First-principles data

crystal & symmetry & system & method & remark & result & experiment \\
\hline
Hf$_2$WSiC$_4$ & #156 & at a pressure of 6 GPa & DFT-PBE & - & electronic DOS in a window of about ±0.2 eV centered on the Fermi energy 0.410 states/eV per atom & - \\
LaPt5 & P6/mmm & +1.6% uniaxial strain along [1-100] & DFT-PBEsol & doubtful & electronic DOS in a window of about ±0.2 eV centered on the Fermi energy 0.731 states/eV per atom & - \\
Sr2RuTaO6 & P4/mmm & +2.25% uniaxial strain along [110], other dimensions held & DFT (LDA) & - & electronic DOS in a window of about ±0.2 eV centered on the Fermi energy 0.353 states/eV per atom; spin polarization near E$_F$ -16.43 %; highest spin magnetic moment among all atomic sites 0.639 μ_B & - \\
TaSn$_2$Se$_6$ & #164 & ε$_{biax}$ = +3% in the (0001) plane, all other strains zero & PBE+D3(BJ) & - & electronic DOS in a window of about ±0.2 eV centered on the Fermi energy 0.308 states/eV per atom; strain energy E$_s$ 18.44 meV per atom; average in-plane stress (tensile positive) 3.811 GPa & - \\
CoCuAl & #216 & +1.5% (111) biaxial strain & PW91 & - & electronic DOS in a window of about ±0.2 eV centered on the Fermi energy 1.089 states/eV per atom; mean Fermi speed 2.498 10⁵ m/s; spin polarization near E$_F$ -51.07 %; highest spin magnetic moment among all atomic sites 0.923 μ_B & - \\
D019 Ti3Sn & P63/mmc & at 12 GPa & DFT (LDA) & - & electronic DOS in a window of about ±0.2 eV centered on the Fermi energy 0.965 states/eV per atom & - \\
PtZnSi & #189 & at a pressure of 3 GPa & DFT-PBEsol & - & electronic DOS in a window of about ±0.2 eV centered on the Fermi energy 0.279 states/eV per atom & - \\
CrPAs & #12 & shear strain of +1.5% between the [010] and [001] directions & DFT-PBEsol & - & electronic DOS in a window of about ±0.2 eV centered on the Fermi energy 0.265 states/eV per atom; strain energy E$_s$ 0.854 meV per atom; shear stress component 1.367 GPa & - \\
InSb$_3$STe$_2$Se$_3$ & #8 & at the lattice parameters of BiSb$_3$STe$_2$Se$_3$ & PBE+D3(BJ) & doubtful & electronic DOS in a window of about ±0.2 eV centered on the Fermi energy 0.074 states/eV per atom & - \\
Sr$_2$Pt$_2$Cd & #71 & shear strain of +4.5% between the [100] and [010] directions & DFT (r2SCAN) & - & electronic DOS in a window of about ±0.2 eV centered on the Fermi energy 0.422 states/eV per atom; strain energy E$_s$ 5.788 meV per atom; shear stress component 1.671 GPa & - \\
BiRuO$_3$ & #161 & - & DFT-PBE & - & electronic DOS in a window of about ±0.2 eV centered on the Fermi energy 0.688 states/eV per atom; G$_{VRH}$ 54.79 GPa; E$_{VRH}$ 146.6 GPa; elastic constant C$_{11}$ 265.7 GPa; elastic constant C$_{12}$ 185.3 GPa; elastic constant C$_{13}$ 100.0 GPa & - \\
rhombohedral BiFeO3 & R3c & - & WC & not the ground state & electronic DOS in a window of about ±0.2 eV centered on the Fermi energy 0.684 states/eV per atom; spin polarization near E$_F$ -50.09 %; highest spin magnetic moment among all atomic sites 3.619 μ_B & ordered moment 4.11 μB (rhombohedrally distorted perovskite, single crystal, for Fe) \\